DFT results

potassium tin telluride K₂SnTe₃ in Cmce, (010)-plane biaxial strain: -1.5% by DFT (PBE) => computed minimum vertical band gap 1.029 eV
SnSiSe4 in P-3m1 by DFT (LDA) (remark: doubtful) => E_f 0.4 eV/atom
GdCo3B2 in P6/mmm by DFT (r2SCAN) => magnetic moment per atom 1.3 μB/atom [expt.: saturation moment per atom = 1.09 μB (magnetization at 4.2 K up to 7 T)]
Co-Fe compound CoFe in Pm-3m, -1% uniaxial strain parallel to [111] by rSCAN => N(E) within ~0.2 eV of EF 0.383 states/eV per atom, ⟨vF⟩ 5.502 10⁵ m/s, spin polarisation near the Fermi level -28.20 %, maximum local spin moment 3.035 μB, elastic strain energy 1.161 meV per atom, stress along the uniaxial loading direction (positive for tension) -3.486 GPa [expt.: unstrained CoFe (ordered CsCl type, Pm-3m): ordered moment = 3.05 μB (for Fe, approximate)]